DFT results

compound & symmetry & system & measured & method & remark & result \\
\hline
theta-Al$_{2}$O$_{3}$ & - & uniaxially strained by -0.5% along [010] & unstrained Al2O3 (R-3c): band gap 8.8 eV & hybrid DFT (HSE06) & - & calculated lowest direct band-gap energy E$_{dir}$ 6.912 eV \\
C$_{3}$BrN & P2$_{1}$/m, monoclinic & - & - & HSE06+D3 & - & calculated lowest direct band-gap energy E$_{dir}$ 4.885 eV \\
Be2Si2PSb3 & C2 & - & - & hybrid DFT (HSE06) & - & calculated lowest direct band-gap energy E$_{dir}$ 1.269 eV \\
BeS & P4$_{2}$/mnm, tetragonal & uniaxially strained by +1% along [001] & - & DD-r²SCANH & - & calculated lowest direct band-gap energy E$_{dir}$ 5.576 eV \\
Hf$_{2}$PtSe$_{3}$STe$_{2}$ & Cm, monoclinic & +3% (001) biaxial strain & - & M05 & - & calculated lowest direct band-gap energy E$_{dir}$ 1.952 eV \\
In4S2Te3Se & P1 & -1% biaxial strain in the (010) plane & - & DFT (r2SCAN) & - & calculated lowest direct band-gap energy E$_{dir}$ 1.407 eV \\
BaCaAg$_{2}$AsP & C2/m, monoclinic & - & - & evGW0@r²SCAN & - & calculated lowest direct band-gap energy E$_{dir}$ 0.310 eV \\
SnGe3S4 & Pm & +2.4% biaxial strain in the (001) plane, other dimensions held & Ge0.75Sn0.25S (Pnma): smallest direct gap 1.43 eV (nanostructure, diffuse reflectance) & DFT (r2SCAN) & - & calculated lowest direct band-gap energy E$_{dir}$ 1.697 eV \\
BaSrInAsO6 & F-43m & - & - & DFT-PBEsol & - & calculated lowest direct band-gap energy E$_{dir}$ 0.327 eV \\
B$_{6}$P$_{2}$AsSb$_{3}$ & P3m1, trigonal & (10$\bar{1}$0) in-plane biaxial strain of -2.4%, no out-of-plane cell relaxation & - & HISS & - & calculated lowest direct band-gap energy E$_{dir}$ 1.432 eV; strain-induced change in total energy 21.22 meV per atom; half-trace of the in-plane stress tensor (compression negative) -10.20 GPa \\
YVN$_{2}$ & P6$_{3}$/mmc, hexagonal & keeping the YNbN$_{2}$ lattice & - & hybrid DFT (HSE06) & - & calculated lowest direct band-gap energy E$_{dir}$ 0.456 eV \\
Pb$_{4}$S$_{2}$SeTe & I$\bar{4}$m2, tetragonal & under an applied pressure of 0.5 GPa & - & HISS & - & calculated lowest direct band-gap energy E$_{dir}$ 0.554 eV \\
PbBi$_{2}$HfO$_{6}$ & R3, rhombohedral & - & - & HSEsol & - & calculated lowest direct band-gap energy E$_{dir}$ 3.388 eV \\
Ag$_{2}$Ga$_{2}$S$_{3}$Te & C2, monoclinic & +1.5% (001) biaxial strain & - & DFT (r2SCAN) & - & calculated lowest direct band-gap energy E$_{dir}$ 1.236 eV \\
TlGaSSe & P6$_{3}$mc, hexagonal & (0001) in-plane biaxial strain of +3.6%, no out-of-plane cell relaxation & - & HSE06+D3(BJ) & - & calculated lowest direct band-gap energy E$_{dir}$ 0.510 eV; strain-induced change in total energy 22.71 meV per atom; half-trace of the in-plane stress tensor (compression negative) 3.478 GPa \\
Pb$_{3}$HgSnS$_{5}$ & R3m, rhombohedral & - & - & hybrid DFT (HSE06) & - & calculated lowest direct band-gap energy E$_{dir}$ 0.748 eV \\
ZnSiN2 & R3m & at 9 GPa & - & CAM-B3LYP & - & calculated lowest direct band-gap energy E$_{dir}$ 5.644 eV \\
ordered ZnS$_{0.5}$Te$_{0.5}$ & P3m1, trigonal & - & - & DFT-PBEsol & - & calculated lowest direct band-gap energy E$_{dir}$ 0.228 eV \\
Rb$_{2}$MgGeTe$_{4}$ & I$\bar{4}$2m, tetragonal & -1.6% (100) biaxial strain & - & hybrid DFT (HSE06) & - & calculated lowest direct band-gap energy E$_{dir}$ 1.738 eV \\
Al3B2As5 & Imm2 & on the lattice of Al3B2P5 & - & r²SCANh & - & calculated lowest direct band-gap energy E$_{dir}$ 0.949 eV \\
1T-HfSe$_{2}$ & P$\bar{3}$m1, trigonal & uniaxially strained by -1% along [0001] & unstrained HfSe2 (1T, P-3m1): smallest direct gap 2.02 eV (reflectivity) & sX-LDA & - & calculated lowest direct band-gap energy E$_{dir}$ 1.718 eV \\
Sr$_{2}$PbSe$_{3}$ & P$\bar{3}$m1, trigonal & - & - & HSE12s & - & calculated lowest direct band-gap energy E$_{dir}$ 2.379 eV \\
ordered Sn$_{0.1}$Ge$_{0.3}$Si$_{0.6}$ & Imm2, orthorhombic & +1.5% (100) biaxial strain & - & Hartree-Fock & doubtful & calculated lowest direct band-gap energy E$_{dir}$ 6.016 eV \\
Mg$_{2}$NBr & R3m, rhombohedral & - & - & RS-DDH & - & calculated lowest direct band-gap energy E$_{dir}$ 3.276 eV \\
GaAl$_{2}$N$_{3}$ & P$\bar{3}$m1, trigonal & under an applied pressure of 2 GPa & GaAl2N3 (alloy, P63mc): band gap 4.87 eV (film, optical transmittance and reflectance) & hybrid DFT (HSE06) & - & calculated lowest direct band-gap energy E$_{dir}$ 5.634 eV \\
orthorhombic Ta$_{3}$N$_{5}$ & - & - & - & hybrid DFT (HSE06) & - & calculated lowest direct band-gap energy E$_{dir}$ 2.450 eV \\
SrMg$_{2}$AsBi & P3m1, trigonal & keeping the CaMg$_{2}$AsBi lattice & - & hybrid DFT (HSE06) & - & calculated lowest direct band-gap energy E$_{dir}$ 1.392 eV \\
Zn$_{3}$Ga$_{2}$Se$_{6}$ & R3, rhombohedral & uniaxial [0001] strain of +2%, laterally clamped & - & DFT-PBEsol & - & calculated lowest direct band-gap energy E$_{dir}$ 1.126 eV \\
In3AlSb2As2 & C2 & at 1.5 GPa & - & GLLB-SC & - & calculated lowest direct band-gap energy E$_{dir}$ 0.709 eV \\
Mg2CdZnTe4 & R3m & - & - & hybrid DFT (HSE06) & - & calculated lowest direct band-gap energy E$_{dir}$ 2.062 eV \\
Rb$_{2}$MgCdAs$_{2}$ & P$\bar{4}$m2, tetragonal & - & - & BEEF-vdW & - & calculated lowest direct band-gap energy E$_{dir}$ 0.443 eV \\
ordered Si$_{0.75}$Ge$_{0.25}$O$_{2}$ & Pmmm, orthorhombic & - & - & DD-r²SCANH & - & calculated lowest direct band-gap energy E$_{dir}$ 8.078 eV \\